{"formula": "Ru(0001) on In2O3(11−20) (corundum structure)", "xc": "r²SCAN+rVV10", "interfacial separation [Å]": 1.48}
{"formula": "HfS2 on WSe2", "xc": "r²SCAN+rVV10", "binding energy Eb [meV/Å²]": 15.6, "interlayer spacing [Å]": 3.47, "interface dipole potential step [eV]": 0.0659}
{"formula": "bcc Ta(110)/γ-Bi2MoO6(100) interface", "xc": "r²SCAN+rVV10", "shortest nearest-neighbor distance across the interface [Å]": 2.04, "interfacial dipole energy [eV]": 0.286}
{"formula": "P-3m1 BaMg2Bi2(0001) on P3221 SiO2(10-11), fit 3", "xc": "r²SCAN+rVV10 with HSE06 band edges", "valence-band edge of the film above that of the substrate [eV]": 4.70, "conduction-band edge of the film above that of the substrate [eV]": -2.60}
{"formula": "hexagonal LaBr3(10-10) grown on fluorite CaF2(111)", "xc": "r²SCAN+rVV10 with HSE06 band edges", "valence-band edge of the film above that of the substrate [eV]": 1.91, "conduction-band edge of the film above that of the substrate [eV]": -3.18}
{"formula": "fcc Al(100)/cubic MgTe2(100) interface", "xc": "r²SCAN+rVV10", "remark": "this method failed a lab check: work of separation", "interfacial work of separation [J/m2]": 0.721}
{"formula": "amorphous Si0.6Sc0.4O1.8 on GaN", "xc": "r²SCAN with hybrid band edges", "remark": "a learned potential made the glass", "valence-edge offset (barrier for holes) [eV]": 1.48}
{"formula": "cubic YPd3(100) on cubic C(100), lattice match 3", "xc": "r²SCAN+rVV10 with HSE06 band edges", "remark": "this method failed a lab check: a barrier's change between two metals on one substrate", "Schottky barrier to the conduction band [eV]": 4.36, "Schottky barrier to the valence band [eV]": 0.943}
{"formula": "hexagonal WSe2(0001) grown on tetragonal Sr3Ti2O7(001)", "xc": "r²SCAN+rVV10 with HSE06 band edges", "valence-band edge of the film above that of the substrate [eV]": 0.151, "conduction-band edge of the film above that of the substrate [eV]": -1.89}
{"formula": "rhombohedral TlBiS2(10-14)/L-Mg2NF(001) interface", "xc": "r²SCAN+rVV10", "interfacial work of separation [J/m2]": 0.928, "shortest nearest-neighbor distance across the interface [Å]": 2.44, "interfacial dipole energy [eV]": 0.666}
{"formula": "Al2O3 with a Zn3Al metal gate", "xc": "DFT (r2SCAN)", "remark": "a learned potential made the glass; this method failed a lab check: effective work function on HfO₂", "EWF [eV]": 3.73}
{"formula": "cubic HfRu(111)/fcc Au(111) interface", "xc": "r²SCAN+rVV10", "interfacial work of separation [J/m2]": 3.55, "shortest nearest-neighbor distance across the interface [Å]": 2.63, "junction contact potential [eV]": -1.11}
{"formula": "zinc-blende BeTe(110) grown on tetragonal CuInS2(110)", "xc": "r²SCAN+rVV10 with HSE06 band edges", "valence-band edge of the film above that of the substrate [eV]": 0.527, "conduction-band edge of the film above that of the substrate [eV]": 1.72}
{"formula": "hexagonal NbN(10-10)/tetragonal CdSnP2(100) interface", "xc": "r²SCAN+rVV10", "remark": "this method failed a lab check: work of separation", "interfacial work of separation [J/m2]": 1.03}
{"formula": "trigonal ZrTe2(0001)/X1-La2SiO5(10-1) interface", "xc": "r²SCAN+rVV10", "shortest nearest-neighbor distance across the interface [Å]": 2.92, "interfacial dipole energy [eV]": 0.0388}
{"formula": "tetragonal Cu2HgGeS4(001)/cubic GaP(100) interface", "xc": "r²SCAN+rVV10", "interfacial work of separation [J/m2]": 1.53, "shortest nearest-neighbor distance across the interface [Å]": 2.23, "interfacial dipole energy [eV]": -0.790}
{"formula": "distorted 1T-niobium ditelluride", "xc": "r²SCAN+rVV10", "volume [A^3/atom]": 26.6, "observed": "volume = 26.20 Å³/atom (diffraction)"}
{"formula": "cubic HfRu(100) on orthorhombic antiperovskite Sr3SiO(010)", "xc": "r²SCAN+rVV10 with HSE06 band edges", "remark": "this method failed a lab check: a barrier's change between two metals on one substrate", "Schottky barrier to the conduction band [eV]": 0.767, "Schottky barrier to the valence band [eV]": -0.0839}
{"formula": "perovskite GdScO3(100)/perovskite YScO3(100) interface", "xc": "r²SCAN+rVV10", "interfacial work of separation [J/m2]": 3.28, "shortest nearest-neighbor distance across the interface [Å]": 2.09, "interfacial dipole energy [eV]": 0.00112}
{"formula": "bilayer with CaFI on top of ZrSe2", "xc": "r²SCAN+rVV10", "binding energy Eb [meV/Å²]": 11.1, "interlayer spacing [Å]": 3.64, "interface dipole potential step [eV]": -0.102}
{"formula": "cubic GaAs(110) grown on cubic RbCaF3(110)", "xc": "r²SCAN+rVV10 with HSE06 band edges", "valence-band edge of the film above that of the substrate [eV]": 5.62, "conduction-band edge of the film above that of the substrate [eV]": -1.79}
{"formula": "Heusler Co2MnGe(110)/tetragonal AlGaAs2(100) [zincblende (110)] interface", "xc": "r²SCAN+rVV10", "shortest nearest-neighbor distance across the interface [Å]": 2.33, "interfacial dipole energy [eV]": 0.554}
{"formula": "Fm-3m TaN(100) on P4/nmm TaMoN(001), fit 2", "xc": "r²SCAN+rVV10", "interfacial work of separation [J/m2]": 1.75, "shortest nearest-neighbor distance across the interface [Å]": 2.04, "junction contact potential [eV]": 0.444}
{"formula": "monoclinic ZnAs2(010)/trigonal MgO2H2(0001) interface", "xc": "r²SCAN+rVV10", "interfacial work of separation [J/m2]": 0.152, "shortest nearest-neighbor distance across the interface [Å]": 2.59, "interfacial dipole energy [eV]": 0.189}